Calculated properties

GaAl₂PAs₂ (space group I4̄m2, no. 119), +3% biaxial strain in the (001) plane / DFT-PBE / calculated energy band gap 0.95 eV
Sn2Si3 (space group Imm2), +0.75% shear strain between [100] and [001] / DFT-PBE / calculated energy band gap 0.00 eV
L12 PtNi₃ (space group Pm3̄m, no. 221) / DFT-r2SCAN (remark: doubtful: it includes the strain energy of another functional's geometry) / formation enthalpy -0.09 eV/atom
monoclinic HfO₂ (space group P2₁/c, no. 14) / PET-OMat-S (machine-learned potential) / V/N 11.7 Å3/atom; vs observed: volume 11.53 Å³/atom (diffraction)
orthorhombic Ag₃Sn, +4.5% biaxial strain in the (010) plane / r2SCAN+rVV10 / average DOS within approximately ±0.2 eV of the Fermi level 0.275 states/eV per atom
ordered In₀.₂₅Ga₀.₇₅Te₀.₂₅Se₀.₇₅ (space group P3m1, no. 156), -1.6% biaxial strain in the (0001) plane / PBE+D3(BJ) / electron effective mass 0.10 m_e
Cr₃O (space group P3̄1c, no. 163), -1.2% uniaxial strain along [0001] / DFT-PBEsol (remark: doubtful) / uniaxial tensile stress (negative in compression) -2.090 GPa
YSc₂InN₄ (space group I4/mmm, no. 139), -1.6% uniaxial strain along [110] / DFT-PBE / E_strained − E_unstrained 3.128 meV per atom / uniaxial tensile stress (negative in compression) -4.819 GPa
Fe₂IrPd (space group P4/mmm, no. 123), +1.6% biaxial strain in the (001) plane / revPBE / largest atomic spin magnetic moment 2.988 Bohr magnetons
BaCaTi2O6 (space group P4mm) / rigid-ion Morse (force field) (remark: doubtful: it relaxed to a cell whose proportions differ from the given one's by over 8%) / V/N 12.1 Å3/atom
thortveitite (Sc₂Si₂O₇) / DFT-r2SCAN / lowest q = 0 optical phonon frequency ν_opt (minus sign if imaginary) 139.3 cm-1
hexagonal La₂O₃, +0.8% biaxial strain in the (0001) plane / TPSS / calculated lowest direct band-gap energy E_dir 4.162 eV; vs observed: La2O3 (C-form, Ia-3): optical gap 5.6 eV (film, onset of strong absorption, UV absorption edge)
GaB₃N₂Sb₂ (space group Pmm2, no. 25) / vdW-DF-cx / average DOS within approximately ±0.2 eV of the Fermi level 0.171 states/eV per atom
AgSbCl4 (space group C2/m), +1% biaxial strain in the (100) plane / PBE0 / calculated lowest direct band-gap energy E_dir 3.538 eV
TiTa (space group Pmm2) / BLYP / formation enthalpy 0.09 eV/atom
MgCdHF₃ (space group Cmcm, no. 63), +0.5% biaxial strain in the (001) plane / GLLB-SC / calculated lowest direct band-gap energy E_dir 7.394 eV
h-BN (space group P6₃/mmc, no. 194), -3% biaxial strain in the (0001) plane, other dimensions held / GW (G0W0@PBE) / calculated lowest direct band-gap energy E_dir 5.505 eV; vs observed: BN (hexagonal (layered), P63/mmc): smallest direct gap 6.42 eV (film, 300 K, photocurrent excitation spectroscopy)
InGa5N6 (space group P31m), +1% biaxial strain in the (10-10) plane / GFN1-xTB (tight binding) / E_strained − E_unstrained 1.599 meV per atom / mean in-plane stress σ_∥ (positive = tensile) 1.847 GPa
Sr₂WReO₆ (space group Fm3̄m, no. 225) / MACE-MPA-0 (machine-learned potential) / lowest q = 0 optical phonon frequency ν_opt (minus sign if imaginary) -161.3 cm-1
KLaSn₂O₆ (space group P4/mmm, no. 123), at 7.5 GPa / MACE-MPA-0 (machine-learned potential) / V/N 13.2 Å3/atom
WSTe, two-dimensional (2D) nanosheet / PET-MAD-S 1.6+D3(BJ) (machine-learned potential) (remark: without LO-TO splitting) / highest optical phonon frequency at Γ 381 cm-1
BaAlSiH (space group P3m1, no. 156), -0.8% biaxial strain in the (0001) plane / DFT-PBE (remark: doubtful: it includes the strain energy of another functional's geometry) / E_strained − E_unstrained 3.151 meV per atom
InGaNSb (space group R3m, no. 160) / PET-OMat-S (machine-learned potential) (remark: without LO-TO splitting) / highest optical phonon frequency at Γ 506 cm-1
Hg₆S₃Te₂Se (space group P31m, no. 157), on the lattice of Cd6S3Te2Se / DFT-PBE / ⟨d_NN⟩ 2.629 angstrom / average distance from the Hg site to its 4 nearest neighbors 2.691 angstrom
Cd4SSe2Te (space group Pmm2) / Stillinger-Weber (force field) / bulk elastic modulus 51 GPa
GaSbSTe₂, two-dimensional (2D) nanosheet / DFT-PBEsol / average DOS within approximately ±0.2 eV of the Fermi level 0.353 states/eV per atom
Ta₅NbC₃N₃ (space group Imm2, no. 44) / PET-OMat-S (machine-learned potential) / V/N 11.9 Å3/atom
ordered Ba₀.₈Ca₀.₂O (space group I4/mmm, no. 139), -0.8% biaxial strain in the (100) plane / rigid-ion Morse (force field) / V/N 19.3 Å3/atom
CrCl₃, two-dimensional (2D) nanosheet / DFT-PBE / ionization potential (IP) 6.68 eV
GaB3PSb2As (space group Pm) / DFT (LDA) / calculated energy band gap 0.00 eV
RuCoSi4 (space group R-3m) / PET-OMat-S (machine-learned potential) / bulk elastic modulus 159 GPa
BAl₃N₄ (space group P4̄3m, no. 215), at 4 GPa / DFT-PBEsol / V/N 9.1 Å3/atom